DFT results

* CuTi2O5 [C2/c]: vdW-DF-cx (remark: doubtful: the run may have ended in a false, metastable or unconverged electronic or spin state) theoretical widest gap near the Fermi level 1.062 eV, theoretical gap between filled and empty levels 0.000 eV
* BaIrPtGa2 [P4/nmm], (100) slab, d_slab = 6.6 Å: r2SCAN+SOC (remark: doubtful) density of states within about 0.2 eV of the Fermi level 0.488 states/eV per atom
* Pt2Si [I4/mmm]: PET-OMat-S (machine-learned potential) volume 16 Å³ per atom [experiment: volume = 15.49 Å³/atom (diffraction)]
* TiSnPtSe6 [P312], sheet, 1 layer: rVV10 cleavage energy 0.4 J/m²